{"compound": "rock-salt tin antimonide", "observed": "volume 28.79 Å³/atom (diffraction)", "method": "AM05", "V/N [Å³/atom]": 28.6}
{"compound": "Cd1 Pb1 Se4 Sn2", "space_group": "P2/m, no. 10", "system": "+0.8% (001) biaxial strain", "method": "r2SCAN", "V/N [Å³/atom]": 27.0}
{"compound": "Br1 H1 K2 S1", "space_group": "P2₁/m, no. 11", "method": "PET-MAD-S 1.6 (machine-learned potential)", "V/N [Å³/atom]": 28.3}
{"compound": "S1 Se1 Sr1", "space_group": "Cmcm, no. 63", "method": "vdW-DF3-opt1", "V/N [Å³/atom]": 26.2}
{"compound": "LaAuZnSb2", "space_group": "P3m1", "method": "PBEsol", "V/N [Å³/atom]": 26.8}
{"compound": "Al1 Ni2 Pt1", "space_group": "I-4m2, no. 119", "method": "HSE06", "remark": "doubtful", "V/N [Å³/atom]": 12.7}
{"compound": "Mn3 Nb2 Sc1", "space_group": "P4/mmm, no. 123", "system": "at p = 2 GPa", "method": "MACE-MPA-0 (machine-learned potential)", "V/N [Å³/atom]": 14.8}
{"compound": "Nb4AsP3", "space_group": "Pmm2", "system": "-3% biaxial strain in the (001) plane", "method": "PET-MAD-S 1.6 (machine-learned potential)", "V/N [Å³/atom]": 15.9}